DFT results

Q: What does GLLB-SC give for V<sub>2</sub>O<sub>5</sub> (Pbam) (lattice parameters set to Ta<sub>2</sub>O<sub>5</sub> values) (remark: doubtful)?
A: The harmonic average of the effective mass of holes over crystal directions is 6.705 m₀.

Q: What does r2SCAN meta-GGA give for GaMnPd<sub>2</sub> (Fm-3m) (10 GPa)?
A: The mean density of states in a window of roughly ±0.2 eV centred on E<sub>F</sub> is 0.417 states/eV per atom, the mean Fermi velocity ⟨v<sub>F</sub>⟩ is 7.750 10⁵ m/s, the spin polarisation near the Fermi level is -19.35 % and the max. atomic spin moment m<sub>s</sub> is 4.031 Bohr magnetons.

Q: What does MACE-MPA-0 (machine-learned potential) give for SnNi<sub>6</sub>Ca<sub>2</sub>C (R-3m)?
A: The elastic stiffness c44 is 54.63 GPa, the Poisson's ratio from the Hill-averaged bulk and shear moduli is 0.295, the longitudinal wave speed c<sub>L</sub> in a polycrystal is 5.016 km/s, the transverse elastic wave velocity in the polycrystal is 2.705 km/s and the Debye characteristic temperature from elastic data is 362.1 K.

Task: estimate the DFT (PBEsol) result for KRbCd2Ir2Cl12 (C2) (-1% uniaxial strain along [100]) (remark: doubtful).
Answer: harmonic average of the effective mass of holes over crystal directions 2.688 m₀

Task: estimate the r2SCAN meta-GGA result for Ga<sub>4</sub>InP<sub>2</sub>N<sub>2</sub>Sb (Cm) (7.5 GPa).
Answer: calculated band gap 0.0 eV

Experiment gives C12H14N4O2 (P21/c) a volume of 9.33 Å³/atom (288 K, diffraction).
Task: estimate the PET-OMat-S+D3(BJ) (machine-learned potential) result for C<sub>12</sub>H<sub>14</sub>N<sub>4</sub>O<sub>2</sub> (P2<sub>1</sub>/c).
Answer: cell volume per atom 9 A^3/atom

Q: What does DFT (PBEsol) give for In<sub>5</sub>RhSc (P4/mmm) (ε_[100] = +1%, uniaxial)?
A: The cell volume per atom is 21 A^3/atom.

Q: What does EV93 give for TiRhCoCd (F-43m)?
A: The mean density of states in a window of roughly ±0.2 eV centred on E<sub>F</sub> is 0.290 states/eV per atom and the mean Fermi velocity ⟨v<sub>F</sub>⟩ is 3.353 10⁵ m/s.

Q: What does r2SCAN meta-GGA give for Ti3Sn (Pm-3m) (-2.4% biaxial strain in the (110) plane) (remark: doubtful)?
A: The mean Fermi velocity ⟨v<sub>F</sub>⟩ is 1.936 10⁵ m/s.

Q: What does r2SCAN meta-GGA give for PdRbCsSi<sub>2</sub> (P3m1)?
A: The calculated band gap is 0.6 eV.

Task: estimate the HSE06 hybrid DFT result for MoHfTi<sub>2</sub>C<sub>4</sub> (C2/m) (+0.75% equibiaxial strain in (001)).
Answer: calculated band gap 0.0 eV

Task: estimate the N12 result for Cu<sub>2</sub>PdFe (I-4m2) (magnetic configuration: parallel).
Answer: mean density of states in a window of roughly ±0.4 eV centred on E<sub>F</sub> 0.868 states/eV per atom, spin polarisation near the Fermi level -67.24 % and max. atomic spin moment m<sub>s</sub> 2.738 Bohr magnetons

Q: What does PET-OMat-S+D3(BJ) (machine-learned potential) give for C<sub>6</sub>H<sub>4</sub>ClNO<sub>2</sub> (P1) (4 GPa)?
A: The lowest optical phonon frequency at Γ (imaginary shown as negative) is 74.10 1/cm.

Task: estimate the DFT (PBEsol) result for Fe4SnC2Se (P-6m2) (on the lattice of V4SnC2Se).
Answer: mean density of states in a window of roughly ±0.2 eV centred on E<sub>F</sub> 0.919 states/eV per atom, spin polarisation near the Fermi level -36.03 % and max. atomic spin moment m<sub>s</sub> 1.543 Bohr magnetons

Q: What does WC give for AlLiC<sub>4</sub>N<sub>4</sub> (P-43m) (remark: doubtful)?
A: The harmonic average of the effective mass of holes over crystal directions is 3.876 m₀.

Q: What does HSE06 hybrid DFT give for HfCa<sub>2</sub>Se<sub>4</sub> (I4/mmm)?
A: The ρ is 4.895 g/cm³, the average nearest-neighbour interatomic distance is 2.638 Å, the a-axis length is 5.107 Å, the c-axis lattice parameter is 14.95 Å and the average distance from the Ca site to its 9 nearest neighbors is 3.394 Å.

Task: estimate the r2SCAN+D3(BJ) result for C<sub>6</sub>H<sub>15</sub>Cl<sub>3</sub>CuN<sub>2</sub>O (Pna2<sub>1</sub>) (1 GPa).
Answer: lowest optical phonon frequency at Γ (imaginary shown as negative) 38.91 1/cm

Task: estimate the r2SCAN meta-GGA result for Co<sub>6</sub>FeHf<sub>2</sub> (C2/m) (+1% equibiaxial strain in (010)).
Answer: mean density of states in a window of roughly ±0.2 eV centred on E<sub>F</sub> 0.915 states/eV per atom, spin polarisation near the Fermi level -54.26 % and max. atomic spin moment m<sub>s</sub> 2.522 Bohr magnetons

Q: What does r2SCAN+rVV10 give for C5H10N2NiO8 (P-1) (at 4 GPa)?
A: The max. atomic spin moment m<sub>s</sub> is 1.696 Bohr magnetons.

Q: What does GW (G0W0@r2SCAN) give for CdHgZn4S6 (P3m1)?
A: The calculated band gap is 1.8 eV.

Q: What does TPSS give for PtPdSi (Amm2) (+3% uniaxial strain along [100], other dimensions held)?
A: The mean density of states in a window of roughly ±0.2 eV centred on E<sub>F</sub> is 0.227 states/eV per atom.

Q: What does HSE06+D3(BJ) give for Cu<sub>2</sub>Sb<sub>2</sub>O<sub>2</sub>SSe (P4mm)?
A: The calculated band gap is 0.9 eV.

Q: What does r2SCAN meta-GGA give for In$_2$AlGaSe$_4$ (indium aluminum gallium selenide) (#1)?
A: The electron effective mass is 0.19 m₀.

Task: estimate the HSE06+D3 result for C<sub>3</sub>H<sub>12</sub>GaN (R3m).
Answer: calculated minimum vertical band gap 6.998 eV

Q: What does r2SCAN meta-GGA give for Ni<sub>12</sub>PtFeCo<sub>4</sub> (P-1) (ε = +2% along [100], all other strain components zero)?
A: The magnetization M is 1.1 μ_B/atom.

Task: estimate the rev-vdW-DF2 result for Ni<sub>4</sub>Ru<sub>3</sub>FeTi<sub>4</sub>Mg<sub>4</sub> (P-43m).
Answer: calculated band gap 0.0 eV

Q: What does TASK give for Al<sub>2</sub>GaIn<sub>3</sub>As<sub>6</sub> (Cm) (+2.4% equibiaxial strain in (001))?
A: The calculated minimum vertical band gap is 1.244 eV.

Task: estimate the MACE-MPA-0 (machine-learned potential) result for Ag<sub>2</sub>La<sub>2</sub>CaSrSe<sub>6</sub> (Pm).
Answer: cell volume per atom 28 A^3/atom

Q: What does DFT (PBEsol) give for Sn<sub>2</sub>Ge<sub>3</sub>C (P3m1)?
A: The mean density of states in a window of roughly ±0.2 eV centred on E<sub>F</sub> is 0.124 states/eV per atom, the arithmetic mean of the Voigt and Reuss shear moduli is 37.75 GPa, the isotropic Young's modulus in the Voigt–Reuss–Hill (VRH) scheme is 95.87 GPa, the elastic stiffness c11 is 118.8 GPa, the elastic stiffness c12 is 45.69 GPa and the elastic stiffness c13 is 35.96 GPa.

Task: estimate the r2SCAN meta-GGA result for Pb2SnTiO6 (P4mm).
Answer: ΔH<sub>f</sub> -2.1 eV/atom

Q: What does SevenNet-0 (machine-learned potential) give for VNbN<sub>2</sub> (Pmm2) (remark: without LO-TO splitting)?
A: The highest-frequency Γ mode without LO–TO splitting is 530 1/cm.

Task: estimate the r2SCAN meta-GGA result for Pb<sub>2</sub>SnTeO<sub>4</sub>Br<sub>2</sub> (Amm2) (-1.2% equibiaxial strain in (100)).
Answer: electron effective mass 0.34 m₀